First-principles data

Mg₂CdZn₃Se₆ (P3m1) by CHGNet 0.3.0+D3(BJ) (machine-learned potential) -> V/N 24.7 Å³ per atom
delta-TaN (Fm3̄m) by PET-MAD-S 1.6 (machine-learned potential) -> V/N 10.6 Å³ per atom [experiment: TaN (P6/mmm): volume = 11.31 Å³/atom (diffraction)]
VMoGeSi₃ (Amm2), under 3 GPa by PET-OMAD-S (machine-learned potential) -> V/N 13.1 Å³ per atom
KTaO₃ (Pm3̄m), [111] axis strained uniaxially by -1.5% by PET-OMat-S (machine-learned potential) -> V/N 13.0 Å³ per atom [experiment: unstrained KTaO3 (Pm-3m): volume = 12.69 Å³/atom (298 K, diffraction)]
YInN₂ (P4/nmm), +0.75% equibiaxial strain in (001) by PBEsol -> V/N 13.6 Å³ per atom
BaMnSb₂ (I4/mmm) by SevenNet-l3i5 (machine-learned potential) -> V/N 31.0 Å³ per atom [experiment: volume = 31.22 Å³/atom (diffraction)]
Rb3BrI2 (P4/mmm) by LDA -> V/N 36.5 Å³ per atom
ordered Sn₀.₅Ge₀.₅Bi₂Te₄ (C2/m), -2.25% equibiaxial strain in (001) by MACE-MPA-0 (machine-learned potential) -> V/N 32.3 Å³ per atom
CoPd (R-3m), +1.5% uniaxial strain along [0001] by MEAM (force field) -> V/N 13.2 Å³ per atom
ZnCd₂Hg₃S₃Te₃ (Cm), -0.5% equibiaxial strain in (001) by r2SCAN -> V/N 29.1 Å³ per atom
PTaSi2 (R3m), at 8 GPa by PET-OMAD-S (machine-learned potential) -> V/N 14.5 Å³ per atom
PtPb2 (P-3m1) by LDA -> V/N 25.0 Å³ per atom
Ga₇Te₁₀ (R32), under 6 GPa by r2SCAN -> V/N 27.6 Å³ per atom [experiment: Ga7Te10 (R32) at ambient pressure: volume = 31.10 Å³/atom (diffraction)]
orthorhombic SiSe2 (Ibam), +1.5% biaxial strain in the (001) plane by PBEsol+D3 (remark: doubtful: it relaxed to a cell whose proportions differ from the given one's by over 8%) -> V/N 26.3 Å³ per atom [experiment: unstrained SiSe2 (Ibam): volume = 28.25 Å³/atom (diffraction)]
NiAl2 (P-3m1) by PET-OMat-S (machine-learned potential) -> V/N 13.8 Å³ per atom
Sn2SeTe (R-3m) by LDA -> V/N 28.4 Å³ per atom
HfSnO₂Te₂ (Cmmm), under 16 GPa by SevenNet-l3i5 (machine-learned potential) (remark: doubtful: it relaxed to a cell whose proportions differ from the given one's by over 8%) -> V/N 18.6 Å³ per atom
EuMg₂Bi₂ (P3̄m1), +0.8% equibiaxial strain in (0001) by MACE-MPA-0 (machine-learned potential) -> V/N 31.8 Å³ per atom [experiment: unstrained EuMg2Bi2 (P-3m1): volume = 30.90 Å³/atom (173 K, diffraction)]
zinc-blende CdS by PET-OMat-S (machine-learned potential) -> V/N 26.1 Å³ per atom [experiment: volume = 24.81 Å³/atom (diffraction)]
Zr₄V₄W₃Re (C2/m), [100] axis strained uniaxially by -1% by PET-OMat-S (machine-learned potential) -> V/N 17.5 Å³ per atom
Ge₂SiC₃ (P3m1) by r2SCAN -> V/N 11.7 Å³ per atom
HfMo2N3 (P63/mmc) by SevenNet-l3i5 (machine-learned potential) -> V/N 11.0 Å³ per atom
ordered GaSe₀.₂₅S₀.₇₅ (P3m1), +0.5% equibiaxial strain in (0001) by r2SCAN+D3(BJ) -> V/N 22.5 Å³ per atom
ZrTaC2 (R-3m) by revTPSS -> V/N 11.9 Å³ per atom